[GGA-PBEsol] alpha-quartz germanium oxide: unit cell dimension a = 4.987 Å, c-axis length = 5.719 Å; vs observed: a = 4.987, c = 5.652 Å (α-quartz type, 299 K)
[r2SCAN+D3(BJ)] Sb3GaSe3STe2, sheet (remark: doubtful: it includes the strain energy of another functional's geometry): alloy formation energy referenced to the corresponding Sb3GaSe4Te2 and Sb3GaS4Te2 sheets = -4.107 meV/atom
[WC] hcp Cu (P63/mmc), (0001) surface, 10.3 Å film: mean density of states in a window of roughly ±0.2 eV centred on EF = 0.353 states/eV per atom
[HSE] Sb2 Se1 Te2 (R3m), sheet, 1 layer: calculated band gap = 1.15 eV; vs observed: bulk Sb2 Se1 Te2 (alloy, R-3m): band gap = 0.24 eV (300 K, infrared transmission)
[GGA-PBEsol] ordered Sn0.25Ge0.75 (I-42d): mean density of states in a window of roughly ±0.4 eV centred on EF = 0.434 states/eV per atom
[r²SCAN] C15 ZrV2 (Fd-3m), neutral V-on-Zr antisite, 24-atom cell: average outward displacement of the defect's nearest neighbors = -0.087 Å, largest host-atom relaxation distance = 0.115 Å
[TPSS] PbGe (F-43m): mean density of states in a window of roughly ±0.4 eV centred on EF = 0.171 states/eV per atom
[WC] w-boron nitride (10-10) surface (P6_3mc), 6.6 Å film: specific surface energy = 0.22 J/m²
[r²SCAN] ordered KO3Br0.5Cl0.5 (R3m), substitutional selenium impurity at the chlorine site, 1 in 4: ΔE_sub = -1.68 eV
[r2SCAN+rVV10] BaSr3F4Cl4 (I4mm) (remark: doubtful: it includes the strain energy of another functional's geometry): E_form = -3.67 eV atom⁻¹
[r2SCAN+rVV10] O2 Pb1 Sn1 (Pmm2), neutral missing lead atom (site 1 of 2), 24-atom cell: calculated max. energy gap near EF = 0.761 eV, calculated ε(lowest unoccupied) − ε(highest occupied) = 0.000 eV
[SevenNet-0 (machine-learned potential)] Al2 Hf1 Ni1 Ti3 Zr2 (Amm2): volume = 18.3 A^3/atom